Simulation summary

Within r²SCAN, TlMnO4 in Pnma is found to have a formation energy of -1.22 eV/atom.

When Co2MnAl (alloy, Pm-3m) is measured, the formation enthalpy is -110.4 kJ/mol (298 K, high-temperature direct synthesis calorimetry). Within r²SCAN, Co2MnAl in Fm-3m is found to have a formation energy of -0.36 eV/atom.

GaOCl in Pmmn was studied in r2SCAN+rVV10, where its formation energy equals -1.80 eV/atom.

Within r²SCAN, Sc4Ru7Ge6 in Im-3m is found to have a formation energy of -0.65 eV/atom.

vacancy-ordered double perovskite Rb2PtBr6 in Fm-3m was studied in r2SCAN+rVV10, where its formation energy equals -1.19 eV/atom.

ordered Sr0.5Ca0.5Zn2 in Imm2 was studied in r²SCAN, where its formation energy equals -0.28 eV/atom.

Within r²SCAN, Ni2ZrTe2 in I-42d is found to have a formation energy of -0.65 eV/atom.

Within r²SCAN, ZnGaTiN3 in R3m is found to have a formation energy of -0.87 eV/atom.

Within r²SCAN, Li7Ni in Fm-3m is found to have a formation energy of 0.12 eV/atom.

NpNiB4 in Pbam was studied in r²SCAN, where its formation energy equals -0.50 eV/atom.

Within r²SCAN, PbFCl-type EuBrF in P4/nmm is found to have a formation energy of -3.28 eV/atom.

Within r²SCAN, Cs3InSn4 in Cmcm is found to have a formation energy of -0.31 eV/atom.

NbV2Co3 in R3m was studied in DFT-LDA, where its formation energy equals -0.23 eV/atom.

Within r²SCAN, ScNiAs in P63/mmc is found to have a formation energy of -1.06 eV/atom.

Experiment gives K3Sb (P63/mmc) a formation enthalpy of -180 kJ/mol (298 K, thermochemical tables). cubic K3Sb was studied in r2SCAN+rVV10, where its formation energy equals -0.55 eV/atom.

Within r²SCAN, Tl5BiO4 in P1 (without spin polarization) is found to have a formation energy of -0.78 eV/atom.